GaS (space group #166), -1.5% uniaxial deformation along [0001] by r2SCAN+D3(BJ) -> lowest optical phonon at the zone centre (negative if imaginary) 81.30 cm⁻¹, mean lattice thermal conductivity at 300 K 22.98 W/(m K), lattice thermal conductivity across the c axis at 300 K 32.61 W/(m K), mean lattice thermal conductivity at 300 K with a single isotope of each element 24.23 W/(m K) [experimental value: unstrained GaS (P63/mmc): thermal conductivity = 10 W/(m K) (single crystal, in the basal plane, 295 K, steady-state heat flow)]
O₃RuY (space group #62), biaxial ε∥ = +0.8%, (010) plane by PBEsol -> density of states within about 0.4 eV of the Fermi level 0.581 states/eV per atom, spin polarisation near the Fermi level -30.15 %, largest spin moment on one atom 0.572 μB, energy relative to the unstrained cell 1.711 meV/atom, mean in-plane stress, positive in tension 2.971 GPa [experimental value: unstrained O3RuY (Pnma): ordered moment = 0.33 μB (for Ru, 1.7 K, neutron powder diffraction)]
BaO₈Pd₄ (space group #166), using the BaNi₄O₈ cell parameters by r2SCAN-L (remark: doubtful: a missing or small moment may come from starting with too little spin, or none) -> calculated band gap 0.00 eV
GeSi3 (space group P-4m2), at 1.5 GPa by Tersoff (force field) -> volume 20.3 Å³ per atom
GaAlN2 (space group R-3m), at 4.5 GPa by HSE06 -> calculated band gap 3.90 eV
GdOSi (space group #12), +2% uniaxial deformation along [112̄0] by r²SCAN -> volume 18.0 Å³ per atom
Co₉Ta₂Ti (space group #164), biaxial ε∥ = -3%, (0001) plane by PBEsol -> volume 10.9 Å³ per atom
TaNbSi3C5 (space group P3m1) by PET-OMat-S (machine-learned potential) -> bulk modulus 190 GPa
NbO₄Y (space group #13), pressure: 5 GPa by PBEsol -> lowest optical phonon at the zone centre (negative if imaginary) 149.4 cm⁻¹, mean electronic relative permittivity 5.034, long-wavelength refractive index (mean over directions) 2.244
AlCl₈InY₂ (space group #2) by r2SCAN+rVV10 (remark: doubtful) -> mean electron effective mass 0.96 electron masses
AgBaInZn (space group #160) by r²SCAN (remark: without LO-TO splitting) -> highest zone-center phonon frequency 156 cm⁻¹
MgCd3Te4 (space group P3m1), +2% uniaxial strain along [1-100] by HSE06 -> mean transverse strain -0.649 %
Sr2PbGeO4 (space group Pmm2) by HSE06 -> calculated band gap 1.85 eV
Ag₂Al₃CuO₆ (space group #12) by LDA -> formation energy -2.29 eV per atom
LaAl2C2 (space group P-3m1) by rMS-RPBEl -> volume 14.1 Å³ per atom
FrK3I4 (space group Cmmm) by HISS+SOC -> transverse speed of sound in a polycrystal 1.229 km/s, elastic Debye temperature 111.2 K